ordered Cd₀.₅Zn₀.₅Te in No. 25 by r²SCAN => lattice constant a 4.462 Å, lattice constant b 4.462 Å, lattice constant c 19.16 Å, density 5.655 g/cm³, mean distance to the nearest neighbour 2.719 Å
γ-TiAl in No. 123 by r²SCAN => lattice constant a 2.812 Å, lattice constant c 4.061 Å, density 3.871 g/cm³, mean distance to the nearest neighbour 2.812 Å, shortest distance from Al to another atom 2.812 Å [expt.: TiAl (tetragonal P4/mmm): a = 2.831, c = 4.067 Å (phase in multiphase Ta-doped Ti-Al alloy, XRD Rietveld refinement); TiAl (γ, L1_0, P4/mmm): density 3.837 g/cm³]
PdPtAgGa intermetallic in No. 139, (001) biaxial strain, ε = +2% by r²SCAN => lattice constant a 4.208 Å, lattice constant c 13.98 Å, density 12.85 g/cm³, mean distance to the nearest neighbour 2.659 Å, shortest distance from Pd to its first shell of neighbours 2.621 Å, longest distance from Pd to its first shell of neighbours 3.055 Å
Ga5N3As2 in R3m by r²SCAN => lattice constant a 3.499 Å, lattice constant c 43.77 Å, density 5.804 g/cm³, mean distance to the nearest neighbour 2.067 Å, shortest distance from Ga to its first shell of neighbours 1.930 Å, longest distance from Ga to its first shell of neighbours 2.388 Å
Ag1 F1 Pb1 Te1 in No. 129, P = 6 GPa by r²SCAN => lattice constant a 4.189 Å, lattice constant c 9.458 Å, density 9.239 g/cm³, mean distance to the nearest neighbour 2.687 Å
InAlSe2 in P-1 by GGA-PBEsol => lattice constant a 6.142 Å, lattice constant b 6.292 Å, lattice constant c 6.855 Å, density 4.813 g/cm³, mean distance to the nearest neighbour 2.563 Å, mean distance from Al to its 4 nearest neighbours 2.411 Å
strontium cobalt arsenide SrCo₂As₂ in No. 139 by r²SCAN => lattice constant a 3.984 Å, lattice constant c 11.40 Å, density 6.521 g/cm³, mean distance to the nearest neighbour 2.502 Å [expt.: a = 3.947, c = 11.773 Å (ThCr2Si2-type body-centred tetragonal, diffraction)]
In5NP2As2 in R3m, -0.8% biaxial strain in the (0001) plane by r²SCAN => lattice constant a 4.078 Å, lattice constant c 50.81 Å, density 5.446 g/cm³, mean distance to the nearest neighbour 2.455 Å, shortest distance from As to its first shell of neighbours 2.573 Å, longest distance from As to its first shell of neighbours 2.628 Å
Cs1 O2 Sb1 in No. 15 by r²SCAN => lattice constant a 8.118 Å, lattice constant b 10.01 Å, lattice constant c 5.573 Å, density 4.944 g/cm³, mean distance to the nearest neighbour 2.232 Å, β of the conventional cell 121.7 ° [expt.: a = 8.102, b = 9.772, c = 5.576 Å (single crystal, 293 K, single-crystal X-ray diffraction, on the paper's own axes)]
lanthanum copper oxide LaCuO₂ in No. 194, (0001) biaxial strain, ε = +1% by r²SCAN => lattice constant a 3.882 Å, lattice constant c 11.22 Å, density 5.318 g/cm³, mean distance to the nearest neighbour 1.966 Å, shortest distance from O to its first shell of neighbours 1.803 Å, longest distance from O to its first shell of neighbours 1.803 Å
ScPt₆Zn intermetallic in No. 123 by r²SCAN => lattice constant a 3.947 Å, lattice constant c 7.829 Å, density 17.44 g/cm³, mean distance to the nearest neighbour 2.760 Å
yttrium rhodium germanide Y₂Rh₃Ge in No. 166 by r²SCAN => lattice constant a 5.572 Å, lattice constant c 11.82 Å, density 8.767 g/cm³, mean distance to the nearest neighbour 2.661 Å, mean distance from Rh to its 12 nearest neighbours 2.895 Å [expt.: a = 5.552, c = 11.82 Å (X-ray diffraction)]